Computed values

- trigonal Pt₂SnSe₆ in P3̄m1, No. 164: PBE+D3(BJ) lattice constant a 3.796 Å, lattice constant c 15.61 Å
- rhombohedral ZnCdTe₂ in R3m, No. 160, antimony substitutional on tellurium (next to 3 Cd and 1 Zn), site fraction 1/14: PBE lattice constant a 4.497 Å, lattice constant c 22.42 Å, mean distance from the doped site to its 4 nearest neighbours 2.728 Å, change in volume per atom -0.259 %
- monoclinic Ga₈Te₂Se₅S in Pm, No. 6: PBE+D3(BJ) lattice constant a 6.626 Å, lattice constant b 3.840 Å, lattice constant c 16.20 Å
- zinc-blende SiGe in F-43m, B substituting for Si, 1 in 16: PBEsol lattice constant a 5.506 Å, mean distance from the doped site to its 4 nearest neighbours 2.122 Å, change in volume per atom -2.705 %
- TiWAlC in P-3m1: LDA lattice constant a 2.985 Å, lattice constant c 13.43 Å
- rock-salt PbSe in Fm-3m, Cl substituting for Se, 1 in 16: PBEsol lattice constant a 6.109 Å, mean distance from the doped site to its 6 nearest neighbours 3.135 Å, change in volume per atom 0.226 %
- trigonal PtSn₂Se₆ in P3̄m1, No. 164, gallium substitutional on tin, site fraction 1/8: PBE+D3(BJ) lattice constant a 3.819 Å, lattice constant c 16.34 Å, mean distance from the doped site to its 6 nearest neighbours 2.633 Å, change in volume per atom -2.346 %
- FeSb₃ skutterudite, nickel substitutional on iron, site fraction 1/8: PBEsol lattice constant a 9.038 Å, mean distance from the doped site to its 6 nearest neighbours 2.544 Å, change in volume per atom -0.147 %
- trigonal GeSi₄C₄Sn in P3m1, No. 156, phosphorus substitutional on carbon (site 1 of 4), site fraction 1/12: PBE lattice constant a 3.368 Å, lattice constant c 14.19 Å, mean distance from the doped site to its 4 nearest neighbours 2.265 Å, change in volume per atom 4.188 %
- trigonal ZnMg₃Si₂O₈ in P3̄m1, No. 164: PBEsol lattice constant a 5.935 Å, lattice constant c 4.798 Å, density 3.659 g/cm³, mean distance to the nearest neighbour 1.774 Å, mean distance from Si to its 4 nearest neighbours 1.657 Å
- Ge₄Se₃Te, gallium substitutional on germanium (next to 2 Se and 1 Te) in a sheet, site fraction 1/16: PBEsol (remark: doubtful: the k-mesh, or the interpolation on it, may be too coarse) lattice constant a 8.002 Å, lattice constant b 8.192 Å, height between the outermost atoms 2.988 Å
- SrNiO2 in Cmcm: PBEsol lattice constant a 3.655 Å, lattice constant b 16.09 Å, lattice constant c 3.701 Å; vs experimental value: a = 3.581, b = 16.362, c = 3.915 Å (diffraction, on the paper's own axes)
- AlSb, film, in (110) orientation,, thickness: approx. 9 Å: PBEsol lattice constant a 4.353 Å, lattice constant b 6.155 Å, mean distance to the nearest neighbour 2.658 Å, height between the outermost atoms 7.152 Å
- monoclinic NbSb₂ in C2/m, No. 12, tungsten substitutional on niobium, 8.33% W substitution: PBE lattice constant a 10.34 Å, lattice constant b 3.671 Å, lattice constant c 8.380 Å, mean distance from the doped site to its 9 nearest neighbours 2.926 Å, change in volume per atom -0.451 %
- orthorhombic Fe₃C in Pnma, No. 62, manganese substitutional on iron (13-fold site), site fraction 1/24: PBEsol lattice constant a 4.930 Å, lattice constant b 6.667 Å, lattice constant c 4.368 Å, mean distance from the doped site to its 2 nearest neighbours 1.958 Å, change in volume per atom -0.273 %
- orthorhombic AsSbSe₃ in Pnma, No. 62, magnesium substitutional on antimony, site fraction 1/8: rVV10 lattice constant a 13.06 Å, lattice constant b 3.921 Å, lattice constant c 10.58 Å, mean distance from the doped site to its 5 nearest neighbours 2.745 Å, change in volume per atom -0.964 %
- Ba2PrSbO6 in Fm-3m: PBEsol lattice constant a 8.550 Å, density 6.729 g/cm³, mean distance to the nearest neighbour 2.241 Å, mean distance from Ba to its 12 nearest neighbours 3.026 Å; vs experimental value: a = 8.572 Å, density 6.676 g/cm³
- monoclinic Ge₄SSe₂Te in Pm, No. 6: rVV10 lattice constant a 4.604 Å, lattice constant b 3.964 Å, lattice constant c 11.25 Å
- SnGe4Si in C2: PBEsol lattice constant a 8.478 Å, lattice constant b 8.497 Å, lattice constant c 7.177 Å
- rhombohedral MgNSe₃ in R3̄, No. 148, oxygen substitutional on nitrogen, 25% O substitution: PBE+D3(BJ) lattice constant a 5.919 Å, lattice constant c 19.79 Å, mean distance from the doped site to its 3 nearest neighbours 2.033 Å, change in volume per atom 1.488 %
- η-AuSn4 in Ccce: PBE lattice constant a 6.670 Å, lattice constant b 11.96 Å, lattice constant c 6.554 Å, density 8.534 g/cm³, mean distance to the nearest neighbour 2.906 Å, shortest distance between two atoms 2.906 Å; vs experimental value: a = 6.516 Å (298 K, Bond X-ray diffractometry, on the paper's own axes); AuSn4 (η, PtSn4 type, Aea2): density 9.2 g/cm³
- hexagonal MoW₃S₄Se₄ in P6̄m2, No. 187, phosphorus substitutional on selenium (next to 3 Mo), site fraction 1/12: PBE+D3(BJ) lattice constant a 3.210 Å, lattice constant c 24.66 Å, mean distance from the doped site to its 3 nearest neighbours 2.406 Å, change in volume per atom -0.985 %
- Na2NiO2 in C2/m: r²SCAN lattice constant a 5.349 Å, lattice constant b 9.451 Å, lattice constant c 2.827 Å
- tetragonal MoGa₂O₆ in P4₂/mnm, No. 136, cadmium substitutional on gallium, site fraction 1/8: PBE lattice constant a 4.694 Å, lattice constant c 9.128 Å, mean distance from the doped site to its 6 nearest neighbours 2.242 Å, change in volume per atom 4.285 %